Calculated properties

HSE06 gives Pd4In (Imma, no. 74) (lattice parameters set to Au4In values) a density of states within about 0.2 eV of the Fermi level of 0.564 states/eV per atom. HSE06+D3 gives C8H26Al2N4 (P-1, no. 2) (3 GPa) a calculated smallest direct gap of 5.279 eV. GW (G₀W₀@r2SCAN) gives C11H17NSe3 (P1) a calculated band gap of 5.1 eV. mBJ gives KRhSe2 (R-3m, no. 166) a mean electron mass of 0.45 electron masses. r2SCAN gives NiAuSn8 (C222) a lattice constant a of 6.444 Å, a lattice constant b of 11.56 Å, a lattice constant c of 6.474 Å, a density of 8.301 g/cm³, a mean distance to the nearest neighbour of 2.728 Å and a shortest distance from Sn to its first shell of neighbours of 2.698 Å. HSE06 predicts that SrPb2SnTe3S (Pm, no. 6) (uniaxially strained by +1% along [100]) has a lattice constant a of 7.989 Å, a lattice constant b of 4.477 Å, a lattice constant c of 7.889 Å, a density of 6.388 g/cm³, a mean distance to the nearest neighbour of 3.027 Å and a shortest distance from S to its first shell of neighbours of 2.782 Å. HSE06 gives MoAs2 (C2/m) (+2.4% biaxial strain in the (001) plane) a calculated band gap of 0.0 eV. Experiment gives unstrained MoAs2 (C2/m) a band gap of 0 eV (a metal, no gap). PBEsol predicts that BaCu2O3 (Cmmm) (+1% biaxial strain in the (001) plane) has a density of states within about 0.2 eV of the Fermi level of 0.310 states/eV per atom, an energy relative to the unstrained cell of 2.551 meV/atom and a mean in-plane stress, positive in tension of 3.128 GPa. SevenNet-l3i5 (machine-learned potential) gives PrTiGe (P4/nmm, no. 129) a volume of 23 Å³ per atom. In experiments on it, the volume is 22.24 Å³/atom (diffraction). PBEsol gives molybdenum dioxide (Fm-3m, no. 225) a volume of 10 Å³ per atom. As measured, MoO2 (P21/c) has a volume of 10.83 Å³/atom (diffraction). PBEsol gives Li4In2Al2Se3S5 (P1, no. 1) (under biaxial strain of -0.5% in the (100) plane) a mean electron mass of 0.31 electron masses. PBEsol predicts that A15 V3Sn (under biaxial strain of -1% in the (111) plane) (remark: doubtful: the average over energy may be far from the value at the Fermi level itself, and can even change the other way) has a density of states within about 0.2 eV of the Fermi level of 1.531 states/eV per atom. PBEsol gives Cu2SnTe3 (Cmc21) a calculated band gap of 0.0 eV. r2SCAN gives Ca2MnBiO6 (C2/m, no. 12) (uniaxially strained by -1.6% along [010]) a calculated band gap of 0.0 eV. OFR2 gives hexagonal Ni2In (P63/mmc, no. 194) a density of states within about 0.2 eV of the Fermi level of 0.678 states/eV per atom. PET-MAD-S 1.6 (machine-learned potential) predicts that In3Al2N5 (R-3m, no. 166) has a volume of 11 Å³ per atom.